Calculated properties

With DFT (PBE), we obtain for natrite (soda ash) (+3% biaxial strain in the (010) plane, other dimensions held) (remark: doubtful) a direction-averaged hole mass mh (harmonic mean) of 3.116 mₑ.

With DFT (r2SCAN), we obtain for Hf2NbTi5Si8 (Pmm2) (+2.4% biaxial strain in the (010) plane) an a of 3.720 Å, a cell parameter along the b axis of 7.290 Å, a lattice parameter c of 9.422 Å, a density ρ of 5.940 g cm⁻³, an average nearest-neighbor distance ⟨dNN⟩ of 2.596 Å and a minimum first-shell coordination distance d_min of Nb of 2.653 Å.

Calculations on ordered Ga0.75Al0.25Sb (Fmm2, #42) with SevenNet-l3i5 (machine-learned potential) yield a V/N of 29.7 Å3/atom.

With DFT (PBEsol), we obtain for Si2SSe3 (C2) (on the lattice of Ge2SSe3) an average nearest-neighbor distance ⟨dNN⟩ of 2.244 Å and an average Si-site bond length (4 nearest neighbors) of 2.268 Å.

With GLLB-SC, we obtain for ordered Mg0.5Zn0.5Se (Cm, #8) (-1.2% uniaxial strain along [001]) a direction-averaged hole mass mh (harmonic mean) of 0.465 mₑ.

Calculations on C3Ge2Si5 (I-4m2, #119) (-1.5% biaxial strain in the (001) plane) with DFT (LDA) yield a DOS within ~0.2 eV of EF of 0.199 states/eV per atom.

Calculations on In2AlN3 (P3m1) with DFT (PBEsol) yield an a of 3.388 Å, a lattice parameter c of 16.56 Å, a density ρ of 6.024 g cm⁻³ and an average nearest-neighbor distance ⟨dNN⟩ of 2.024 Å.

With DFT (LDA), we obtain for FePtPdNi (P2/m) (+1.5% uniaxial strain along [100]) a DOS within ~0.2 eV of EF of 1.136 states/eV per atom, an average vF of 2.892 10⁵ m/s, a spin polarisation in the vicinity of the Fermi level of -58.49 % and a largest single-site spin moment (m_max) of 2.900 μB.

With DFT (LDA), we obtain for a two-dimensional structure of indium monosulfide (InS) a direction-averaged hole mass mh (harmonic mean) of 3.525 mₑ.

With DFT (PBE), we obtain for Fe2Ni (P-3m1, #164) (-2% biaxial strain in the (0001) plane) a strain along the (0001) plane normal of 1.066 %.

Calculations on GeNa2S4Sr (I-42m, #121) (+3% uniaxial strain along [001]) with MACE-MPA-0 (machine-learned potential) yield a V/N of 24.7 Å3/atom. In the lab, unstrained GeNa2S4Sr (R3c) shows a volume of 23.15 Å³/atom (296 K, diffraction).

With DFT (PBEsol), we obtain for HgBe3S2Se2 (Pmm2) (remark: without LO-TO splitting) an ω_max(Γ) of 593 cm⁻¹.

Calculations on Ge2S5SbSc (P3m1, #156) with rVV10 yield a direction-averaged hole mass mh (harmonic mean) of 1.325 mₑ.

Calculations on Mn2Co5Pt (P4/mmm) with DFT (PBEsol) (remark: doubtful) yield a net magnetization of 0.58 μB per atom.

Calculations on Cu2ErY (Fm-3m, #225) with PBE+U yield a V/N of 20.8 Å3/atom.

With DFT (PBE), we obtain for CsCl-type AgBr (Pm-3m) a V/N of 23.2 Å3/atom. In experiments on AgBr (Fm-3m), the volume is 24.04 Å³/atom (diffraction).